Task: estimate the r2SCAN+D3 result for NaIn(TeO3)2 (Pbca, orthorhombic).
Answer: calculated least direct gap 3.54 eV

Q: What does r2SCAN0 give for CsCuS6 (P-1, triclinic) (structure from r2SCAN with the rVV10 vdW correction)?
A: The calculated least direct gap is 2.86 eV.
Experiment gives it a band gap of 2.2 eV.

Task: estimate the r2SCAN+D3 result for ZnSc2S4 thiospinel.
Answer: calculated least direct gap 0.90 eV
As measured, it has a band gap of 2.07 eV (powder, diffuse reflectance).

Task: estimate the HSE06 hybrid DFT result for Cs2ZnSn3Se8 (P212121, orthorhombic) (remark: it relaxed far from the starting structure).
Answer: calculated least direct gap 2.35 eV
In experiments on Cs2ZnSn3Se8 (P212121), the band gap is 2.12 eV (orthorhombic).

Task: estimate the LAK result for Cs2CdGe3S8 (P212121, orthorhombic) (structure from r2SCAN with the rVV10 vdW correction).
Answer: calculated least direct gap 2.94 eV
In experiments on it, the band gap is 3.38 eV (orthorhombic).

Task: estimate the r2SCAN0 result for BaV2O5(SeO3) (Pnma, orthorhombic).
Answer: calculated least direct gap 4.36 eV
Experiment gives BaV2O5(SeO3) (Pnma) a band gap of 2.13 eV (powder, UV-vis diffuse reflectance).

Q: What does HSEsol give for NaCl-type NaI?
A: The calculated least direct gap is 4.64 eV.
Experiment gives NaI (Fm-3m) a band gap of 5.8 eV.

Q: What does GLLB-SC give for CdCl2-type CoCl2 (r2SCAN+U+rVV10 relaxed structure)?
A: The calculated least direct gap is 2.56 eV.
Experiment gives it an optical gap of 3.35 eV (single crystal, charge-transfer absorption edge).

Q: What does r2SCANh give for CsSmCdSe3 (Cmcm, orthorhombic) (remark: 4f levels left out)?
A: The calculated least direct gap is 3.15 eV.
When it is measured, the band gap is 2.45 eV (single crystal, (001) face).

Q: What does G₀W₀@PBE give for In2BP3O12 (P63/m, hexagonal) (geometry optimized with r2SCAN)?
A: The calculated least direct gap is 7.11 eV.

Task: estimate the GLLB-SC result for Sr2Si5N8 (Pmn21) (on the r2SCAN structure).
Answer: calculated least direct gap 6.06 eV
In experiments on it, the optical gap is 4.4 eV (approximate, reflection spectrum).

Task: estimate the HISS result for pyrite-type PtSb2 (geometry optimized with r2SCAN).
Answer: calculated least direct gap 0.43 eV
Experiment gives it a smallest direct gap of 0.4 eV.

Q: What does HSE06 with spin-orbit coupling give for Ca2Ge (Pnma) (on the r2SCAN structure)?
A: The calculated least direct gap is 0.73 eV.

Task: estimate the CAM-B3LYP result for Cu3SbSe3 (Pnma, orthorhombic) (geometry optimized with r2SCAN).
Answer: calculated least direct gap 4.03 eV

Q: What does vdW-DF-cx give for Tl2S (R3)?
A: The calculated least direct gap is 1.04 eV.
In the lab, Tl2S (R3) shows a band gap of 1.12 eV (anti-CdI2-type superstructure, optical absorption).

Task: estimate the HISS result for cubic Y2O3 (Ia-3) (on the r2SCAN structure).
Answer: calculated least direct gap 6.46 eV
In experiments on it, the band gap is 5.6 eV (approximate value).